{"compound": "orthorhombic intermetallic Ag4Al3", "space_group": "Immm", "method": "MGGAC", "density of states N(E) averaged over approximately EF ± 0.4 eV [states/eV per atom]": 0.240}
{"compound": "Ti3Cu", "space_group": "P4/mmm", "method": "PET-OMAD-S (machine-learned potential)", "V/N [Å³/atom]": 15.2, "measured": "volume 15.53 Å³/atom (diffraction)"}
{"compound": "monoclinic barium tin oxide Ba2Sn3O8", "space_group": "C2/m", "system": "+1.5% biaxial strain in (001), no Poisson relaxation", "method": "HISS", "theoretical band gap Eg [eV]": 4.78}
{"compound": "cubic intermetallic ZrIrCoAl", "space_group": "F-43m", "method": "vdW-DF-cx", "density of states N(E) averaged over approximately EF ± 0.2 eV [states/eV per atom]": 0.389, "average Fermi velocity [10⁵ m/s]": 3.648, "spin polarization P close to the Fermi level [%]": 56.14, "largest local magnetic moment (spin contribution) [Bohr magnetons]": 0.947}
{"compound": "orthorhombic zirconium tin oxide ZrSnO4", "space_group": "Cmmm", "method": "LDA", "theoretical band gap Eg [eV]": 2.07}
{"compound": "stannite-type CuMn2InSe4", "space_group": "I-42m", "system": "biaxial ε∥ = -1.5%, (001) plane", "method": "HSE06", "theoretical band gap Eg [eV]": 1.91}
{"compound": "rhombohedral ZnTlAs3O6", "space_group": "R3", "method": "r²SCAN", "enthalpy of formation [eV/atom]": -1.22}
{"compound": "ZrTeHBr", "space_group": "R3m", "method": "rVV10", "lowest q = 0 optical phonon frequency ν_opt (minus sign if imaginary) [1/cm]": 100.8}
{"compound": "rhombohedral copper indium telluride (CuInTe2)", "space_group": "R3m", "method": "LDA", "density of states N(E) averaged over approximately EF ± 0.2 eV [states/eV per atom]": 0.149}
{"compound": "hexagonal intermetallic Co5In", "space_group": "P-62m", "method": "HSE06", "remark": "doubtful", "enthalpy of formation [eV/atom]": 0.04}
{"compound": "trigonal tantalum niobium titanium carbide Ta2Nb3TiC6", "space_group": "P3m1", "method": "PBEsol", "V/N [Å³/atom]": 10.8}
{"compound": "Ba2GaSbO6", "space_group": "Fm-3m", "method": "r²SCAN", "remark": "without LO-TO splitting", "highest-frequency Γ mode without LO–TO splitting [1/cm]": 720}
{"compound": "rhombohedral intermetallic Rh2PtCoAl4", "space_group": "R-3m", "method": "PET-OMat-S (machine-learned potential)", "lowest q = 0 optical phonon frequency ν_opt (minus sign if imaginary) [1/cm]": 113.7}
{"compound": "Hg2SeTe", "space_group": "R3m", "system": "on the lattice of Cd2SeTe", "method": "PBEsol", "lowest q = 0 optical phonon frequency ν_opt (minus sign if imaginary) [1/cm]": 16.38}
{"compound": "tetragonal silver magnesium gallium oxide AgMg2GaO4", "space_group": "I-42m", "system": "[001], [100] shear strain component = +3.38%", "method": "PET-OMAD-S (machine-learned potential)", "remark": "without LO-TO splitting", "highest-frequency Γ mode without LO–TO splitting [1/cm]": 624}
{"compound": "tetragonal K2CdGeTe4", "space_group": "I-4", "method": "HSE06", "theoretical band gap Eg [eV]": 1.93}
{"compound": "trigonal HfZr2S2Se4", "space_group": "P3m1", "system": "biaxial ε∥ = -0.75%, (0001) plane", "method": "HSE06+D3(BJ)", "theoretical direct band gap [eV]": 1.587, "energy relative to the unstrained structure [meV atom⁻¹]": 1.300, "average in-plane normal stress (+ tensile, − compressive) [GPa]": -1.230}
{"compound": "tetragonal lithium barium arsenide LiBaAs", "space_group": "P4/nmm", "method": "HSE06", "V/N [Å³/atom]": 26.2}
{"compound": "monoclinic AgCd2GaSe3S", "space_group": "Cm", "method": "r²SCAN", "D_calc [g cm⁻³]": 5.374, "average nearest-neighbor distance ⟨dNN⟩ [Å]": 2.438, "a-axis lattice constant [Å]": 8.505, "b [Å]": 8.515, "c-axis length [Å]": 7.097, "β angle of the conventional unit cell [°]": 126.2}
{"compound": "LuGe2NbO8", "space_group": "I-4", "method": "PET-MAD-S 1.6+D3(BJ) (machine-learned potential)", "bulk modulus B [GPa]": 208}
{"compound": "orthorhombic Si2CGe", "space_group": "Fmm2", "system": "-2.4% [001] uniaxial strain, lateral dimensions fixed", "method": "GFN1-xTB (tight binding)", "remark": "without LO-TO splitting", "highest-frequency Γ mode without LO–TO splitting [1/cm]": 621}
{"compound": "trigonal tin lead silicide Sn3Pb2Si3", "space_group": "P3m1", "method": "PET-OMat-S (machine-learned potential)", "enthalpy of formation [eV/atom]": 0.28}
{"compound": "orthorhombic Sn3Si6C", "space_group": "Imm2", "system": "+3% biaxial strain in (001), no Poisson relaxation", "method": "r²SCAN", "density of states N(E) averaged over approximately EF ± 0.2 eV [states/eV per atom]": 0.143, "energy relative to the unstrained structure [meV atom⁻¹]": 21.36, "average in-plane normal stress (+ tensile, − compressive) [GPa]": 4.887}
{"compound": "rock salt cadmium(II) sulfide", "space_group": "Fm-3m", "system": "biaxial ε∥ = -0.5%, (110) plane", "method": "MACE-MPA-0 (machine-learned potential)", "V/N [Å³/atom]": 20.8, "measured": "unstrained CdS (F-43m): volume 24.81 Å³/atom (diffraction)"}